First-principles data

According to PET-MAD-S 1.6 (machine-learned potential), NaCd2InSeS3 (Cm) has an incompressibility of 46 GPa.

At the LDA level, HfZn3 (P4/mmm) shows an average volume per atom of 14.9 Å³/atom.

According to HSE06, MoRu5 (P-62m) has a density of electronic states g(E) within roughly 0.2 eV on either side of the Fermi level of 0.576 states/eV per atom.

According to r²SCAN, Ca2N3Sc (Immm) (remark: doubtful: a missing or small moment may come from starting with too little spin, or none) has a density of electronic states g(E) within roughly 0.2 eV on either side of the Fermi level of 0.951 states/eV per atom, a free-carrier plasma energy averaged over all directions of 3.661 eV and an orientationally averaged ρλ figure of merit of 10.39 10⁻¹⁶ Ω m².

At the DD-PBE0 level, AsGaO2S (P4mm) shows a calculated bandgap energy of 1.61 eV.

At the MACE-MPA-0 (machine-learned potential) level, ordered In0.5Ga2.5BSb4 (R3m) shows a Voigt–Reuss–Hill shear modulus of 23.03 GPa, a modulus of elasticity (Hill average) of 60.21 GPa, a C11 of 83.01 GPa, a C12 of 35.37 GPa, a C13 of 31.63 GPa and a C33 of 107.0 GPa.

According to MS1, MgMoO4 (I4_1/amd) has a directionally averaged hole effective mass (harmonic mean) of 4.129 m_0.

According to WC, RbLaTl2I6 (R3) has a calculated bandgap energy of 2.74 eV.

According to SevenNet-l3i5 (machine-learned potential), Ta2TiW (P4/mmm) has an incompressibility of 182 GPa.

At the LDA level, AuO4Sr2 (I4/mmm) (using the Sr2CuO4 cell parameters) shows a density of electronic states g(E) within roughly 0.2 eV on either side of the Fermi level of 0.089 states/eV per atom.

At the PET-OMat-S (machine-learned potential) level, Al2O6W (P-31m) (-2.4% (0001) biaxial strain) shows an average volume per atom of 9.4 Å³/atom.

According to PET-OMAD-S (machine-learned potential), GePb5Sn2 (Cmm2) (+2% (001) biaxial strain) (remark: without LO-TO splitting) has a maximum zone-center phonon frequency (no LO-TO splitting) of 181 cm-1.

According to GGA-PBEsol, NPdV3 (Pm-3m) (remark: without LO-TO splitting) has a maximum zone-center phonon frequency (no LO-TO splitting) of 736 cm-1.

According to PET-OMat-S (machine-learned potential), CsLaSe2 (P-3m1) has a Voigt–Reuss–Hill shear modulus of 14.87 GPa, a modulus of elasticity (Hill average) of 38.14 GPa, a C11 of 53.53 GPa, a C12 of 20.32 GPa, a C13 of 14.78 GPa and a C33 of 56.10 GPa.

According to LDA, ordered Ba0.5Ca0.5F (R-3m) has an enthalpy of formation of -3.05 eV per atom.

According to LDA, H2CdO2 (Cm) has a calculated bandgap energy of 1.57 eV. In the lab, H2CdO2 (P-3m1) shows a band gap of 4.45 eV (nanostructure, 40 nm, optical absorption).